Calculations on WCuO<sub>4</sub> (P-1, triclinic) with HSE06 yield a sizes of the largest moments within atomic spheres (Cu) of 0.75 μB. In experiments on WCuO4 (P-1), the ordered moment is 0.67 μB (for Cu).
With r2SCAN, we obtain for Ga<sub>3</sub>Nb<sub>2</sub>Zr<sub>3</sub> (P6<sub>3</sub>/mcm, hexagonal) a nearest neighbours (Nb–Nb) of 2.73 Å and a nearest neighbours (Zr–Ga) of 2.77 Å.
Calculations on Cs3CeEr3Se8 (R-3m) with HSE06 (remark: 4f levels left out) yield a computed band gap of 1.92 eV.
With r2SCAN, we obtain for ScAl3 (P63/mmc) a resistivity times mean free path along worst axis of 13.1 ×10⁻¹⁶ Ω m².
With HSE06, we obtain for Cu<sub>5</sub>Mn<sub>2</sub>O<sub>18</sub>P<sub>4</sub> (C2, monoclinic) a computed least direct gap of 2.48 eV.
Calculations on PuFeAc<sub>2</sub>O<sub>8</sub> (P-1, triclinic) with r2SCAN+U yield an effective density of valence states at 300 K of 3e+20 per cm³, a distance to the next valence band of its spin of 0.08 eV and a distance to the valence top of the other spin of 0.13 eV.
With r2SCAN, we obtain for LaSeS (P4/nmm, tetragonal) an interband ε2 (0.5 eV) of 1.2, an interband ε2 (0.75 eV) of 0.35, an interband ε2 (1 eV) of 0.18, an interband ε2 (1.25 eV) of 0.13, an interband ε2 (1.5 eV) of 0.17 and an interband ε2 (2 eV) of 0.61.
Calculations on Sr2RhIrGa4 (Amm2) with r2SCAN yield a computed band gap with spin-orbit coupling of 0.00 eV.
Calculations on ZrTi2S (Pnma) with r2SCAN yield an electrons per atom (filled shells, Zr 4d) of 3.3, a band centre from the Fermi level (filled shells, Zr 4d) of -1.88 eV, an electrons per atom (filled shells, Ti 3d) of 3.0, a band centre from the Fermi level (filled shells, Ti 3d) of -1.51 eV, an electrons per atom (filled shells, S 3p) of 4.5 and a band centre from the Fermi level (filled shells, S 3p) of -6.32 eV.
With r2SCAN, we obtain for FeCr<sub>8</sub> (I4/mmm, tetragonal) a bulk modulus of 117 GPa.
With r2SCAN+rVV10, we obtain for PtAg<sub>3</sub>I<sub>2</sub>Br<sub>6</sub> (C2/m, monoclinic) a computed band gap of 0.00 eV.
Calculations on InRhPr (P-62m, hexagonal) with r2SCAN yield a formation energy of -0.77 eV/atom.
With r2SCAN+rVV10, we obtain for Ta<sub>3</sub>Bi<sub>2</sub>Se<sub>6</sub> (P6<sub>3</sub>/mcm, hexagonal) an absorption of a small sphere in water (400 to 700 nm) of 12 μm²/μm³ and an absorption of a small sphere in water (700 to 1350 nm) of 5.1 μm²/μm³.
Calculations on In<sub>2</sub>Y<sub>3</sub>Te<sub>6</sub> (C2/m, monoclinic) with r2SCAN+rVV10 yield an electrons per atom (filled shells, Te 5p) of 4.5 and a band centre from the Fermi level (filled shells, Te 5p) of -2.39 eV.
With r2SCAN, we obtain for Mo<sub>2</sub>YGe<sub>2</sub>C (P4/mmm, tetragonal) a permittivity at 633 nm (ε1) of 3.3 and a permittivity at 633 nm (ε2) of 24.
Calculations on RhPt<sub>2</sub>CuO<sub>6</sub> (Cmmm, orthorhombic) with r2SCAN+U yield a mean Bader basin volume (Cu) of 10.1 Å³, a mean Bader basin volume (Pt) of 12.9 Å³, a mean Bader basin volume (Rh) of 15.0 Å³ and a mean Bader basin volume (O) of 10.0 Å³.
With r2SCAN, we obtain for Al<sub>4</sub>PtPd<sub>3</sub>La<sub>2</sub> (P-4m2, tetragonal) a plasma frequency of 4.23 eV, a rms Fermi velocity of 4.24 ×10⁵ m/s, a resistivity times mean free path of 12.7 ×10⁻¹⁶ Ω m², a lowest plasma frequency of 2.77 eV, a highest plasma frequency of 4.80 eV and a resistivity times mean free path along best axis of 9.70 ×10⁻¹⁶ Ω m².
Calculations on Mg2RhIn (I-4m2) with r2SCAN yield a reflectance (450 nm) of 53 %, a reflectance (550 nm) of 54 %, a reflectance (633 nm) of 51 % and a reflectance (650 nm) of 50 %.
With r2SCAN+rVV10, we obtain for C<sub>14</sub>H<sub>16</sub>MgN<sub>2</sub>O<sub>12</sub> (P-1, triclinic) a mean Bader charge (N) of 0.38 e, a mean Bader charge (H) of 0.37 e, a mean Bader charge (Mg) of 1.79 e, a mean Bader charge (C) of 0.28 e and a mean Bader charge (O) of -1.03 e.
Calculations on CrYOTe<sub>2</sub> (C2/m, monoclinic) with r2SCAN yield an elastic constant (C44) of 33.6 GPa, an elastic constant (C55) of 32.0 GPa, an elastic constant (C66) of 29.7 GPa, an elastic constant (C15) of 13.3 GPa, an elastic constant (C25) of 3.9 GPa and an elastic constant (C35) of 9.6 GPa.
Calculations on IrNi<sub>3</sub>Sr<sub>2</sub>Ge<sub>4</sub> (P-4m2, tetragonal) with r2SCAN (remark: metallic, and in good metals electrons carry most of the heat) yield a bulk over shear modulus of 1.95, a longitudinal sound speed of 4.50 km/s, a transverse sound speed of 2.49 km/s, a mean sound speed of 2.77 km/s, a Debye temperature of 317 K and a minimum lattice thermal conductivity of 0.78 W/(m K).
With r2SCAN, we obtain for ScZnGa2 (P4/mmm) an elastic constant (C11) of 169 GPa, an elastic constant (C12) of 47.1 GPa, an elastic constant (C13) of 49.0 GPa, an elastic constant (C33) of 180 GPa, an elastic constant (C44) of 69.0 GPa and an elastic constant (C66) of 70.7 GPa.
With r2SCAN+rVV10, we obtain for Zr<sub>4</sub>GeTe<sub>5</sub> (C2/m, monoclinic) a plasma frequency of 2.72 eV, a rms Fermi velocity of 4.43 ×10⁵ m/s, a resistivity times mean free path of 31.4 ×10⁻¹⁶ Ω m², a lowest plasma frequency of 1.51 eV, a highest plasma frequency of 3.31 eV and a resistivity times mean free path along best axis of 23.2 ×10⁻¹⁶ Ω m².
With r2SCAN+rVV10, we obtain for C<sub>10</sub>H<sub>8</sub>N<sub>8</sub> (P-1, triclinic) a mean electron effective mass of 14.00 m_e.